As measured, HfO2 (P21/c) has a volume of 11.53 Å³/atom (diffraction). Within hybrid DFT (HSE06), monoclinic HfO2 [P21/c] is found to have a cell volume per atom of 12 Å3/atom. Measurements on Mn3Al2Si3O12 (Ia-3d) find a bulk modulus of 174 GPa (spessartine, 298 K). Within B3LYP, spessartine (Mn$_{3}$Al$_{2}$Si$_{3}$O$_{12}$) is found to have a B$_{0}$ of 168 GPa. Measurements on K2Se (Fm-3m) find a = 7.68 Å (fluorite, X-ray diffraction). Within r2SCAN+D3, antifluorite dipotassium selenide [Fm$\bar{3}$m] is found to have an a of 7.615 Å. Within PBE0, ilmenite nickel titanium trioxide is found to have a calculated smallest direct band-gap energy E$_{g}$,dir of 5.18 eV. calcite-type cobaltous carbonate was studied in AM05, where its elastic tensor component C$_{33}$ equals 152 GPa, its elastic tensor component C$_{44}$ equals 54.3 GPa and its elastic tensor component C$_{66}$ equals 75.7 GPa. In the lab, K2Mn(SO4)2(H2O)2 (phase not stated) shows a formation enthalpy of -743.7 kcal/mol (298 K). K$_{2}$Mn(SO$_{4}$)$_{2}$·2H$_{2}$O [P$\bar{1}$] was studied in DFT (r2SCAN), where its formation energy from the elements equals -1.6 eV/atom. Experiment gives Fe2CoSi (F-43m) a saturation moment per atom of 1.248 μB (inverse Heusler Xa (Hg2CuTi type)). Within vdW-DF-cx, inverse Heusler Fe$_{2}$CoSi is found to have a net magnetization of 1.2 Bohr magnetons per atom. When SiP2 (Pa-3) is measured, a = 5.704 Å (cubic pyrite-type, powder X-ray diffraction). Within B3LYP, pyrite-type silicon diphosphide is found to have an a of 5.786 Å.